Simulation summary

At the SevenNet-0 (machine-learned potential) level, SiSnGe<sub>2</sub>O<sub>8</sub> in #10 shows a volume of 10 Å³ per atom. At the DFT (PBE) level, RbScSiO4 in P63 shows a volume of 18 Å³ per atom. According to DFT (PBEsol), Nb2Mo3 in C2/m (+1% uniaxial strain along [100]) has a volume of 16 Å³ per atom. At the rev-vdW-DF2 level, TiTaSiGe in #47 shows a volume of 16 Å³ per atom. According to MACE-MPA-0 (machine-learned potential), HfTi3Si4 in P21/m (+1.5% biaxial strain in the (001) plane) has a volume of 16 Å³ per atom. At the MACE-MPA-0 (machine-learned potential) level, Sc<sub>2</sub>TiBiO<sub>6</sub> in #146 shows a volume of 13 Å³ per atom. At the DFT (PBEsol) level, CSi<sub>5</sub> in #164 shows a volume of 17 Å³ per atom. According to DFT (r2SCAN), high-temperature cubic Ni<sub>3</sub>Sn has a volume of 13 Å³ per atom. In experiments on it, the volume is 13.37 Å³/atom (diffraction). According to DFT (PBEsol), MgZnO<sub>2</sub> in #31 (-1% biaxial strain in the (001) plane) has a volume of 12 Å³ per atom. According to DFT (PBE), rutile SnO<sub>2</sub> (+2% biaxial strain in the (001) plane) has a volume of 13 Å³ per atom. Experiment gives unstrained SnO2 (P42/mnm) a volume of 11.92 Å³/atom (diffraction). According to BLYP, ZrVN<sub>2</sub> in #166 (at 6 GPa) has a volume of 11 Å³ per atom. At the SevenNet-l3i5+D3(BJ) (machine-learned potential) level, Li<sub>2</sub>MgNb<sub>2</sub>O<sub>7</sub> in #139 shows a volume of 12 Å³ per atom. According to PET-MAD-S 1.6 (machine-learned potential), D022 TaAl3 in I4/mmm has a volume of 16 Å³ per atom. As measured, it has a volume of 15.75 Å³/atom (293 K, diffraction). According to PET-OMAD-S (machine-learned potential), pyrite-type PtP<sub>2</sub> has a volume of 15 Å³ per atom. When it is measured, the volume is 15.40 Å³/atom (diffraction). At the DFT (PBEsol) level, Nb<sub>3</sub>HfO<sub>8</sub> in #71 shows a volume of 12 Å³ per atom. According to DFT (PBEsol), ilmenite-type MnSnO3 in R-3 (at 12 GPa) has a volume of 11 Å³ per atom. Experiment gives MnSnO3 (R-3) at ambient pressure a volume of 12.02 Å³/atom (diffraction).